First-principles data

RPBE gives NaCuO (sodium copper oxide) [I4/mmm, tetragonal] ((001) biaxial strain, ε = -2.4%) a volume per atom of 16.1 A^3/atom. In experiments on unstrained NaCuO (I4/mmm), the volume is 15.27 Å³/atom (diffraction).
DFT (PBE) predicts that GaAlO<sub>3</sub> (gallium aluminum oxide) [R-3, rhombohedral] (uniaxially strained by -1.2% along [0001]) has a m<sub>h</sub>* (harmonic average over directions) of 1.650 m₀, an energy difference ΔE with respect to the unstrained lattice of 1.570 meV atom⁻¹ and an axial stress under uniaxial loading (tensile positive) of -4.048 GPa.
DFT (PBE) gives CoAuIn2 [Cmmm] a ΔE<sub>f</sub> of 0.01 eV atom⁻¹.
rigid-ion Morse (force field) predicts that ordered Mg<sub>0.375</sub>Zn<sub>0.625</sub>O [P3m1, trigonal] ((11-20) biaxial strain, ε = +2%) has an energy difference ΔE with respect to the unstrained lattice of 4.522 meV atom⁻¹ and an average in-plane normal stress (+ tensile, − compressive) of 3.220 GPa.
DFT (PBEsol) gives SnSi<sub>5</sub>Ge<sub>6</sub> [Cm, monoclinic] (uniaxially strained by +0.5% along [010]) an energy difference ΔE with respect to the unstrained lattice of 0.215 meV atom⁻¹ and an axial stress under uniaxial loading (tensile positive) of 0.646 GPa.
MS2 gives La<sub>2</sub>TiFeO<sub>6</sub> (lanthanum titanium iron oxide) [R-3, rhombohedral] ((0001) plane strained biaxially by +2%, remaining dimensions unchanged) a magnetization M of 0.00 Bohr magnetons per atom.
DFT (PBEsol) predicts that Mn<sub>2</sub>PI [R-3m, rhombohedral] (remark: not the ground state) has a ΔE<sub>f</sub> of -0.16 eV atom⁻¹.
PET-OMAD-S (machine-learned potential) gives Al2PAs [P3m1] a Voigt–Reuss–Hill shear modulus of 37.77 GPa, an isotropic Young's modulus in the Voigt–Reuss–Hill (VRH) scheme of 96.84 GPa, an elastic tensor component C<sub>11</sub> of 130.1 GPa, an elastic tensor component C<sub>12</sub> of 54.97 GPa, an elastic tensor component C<sub>13</sub> of 37.03 GPa and an elastic tensor component C<sub>33</sub> of 148.1 GPa.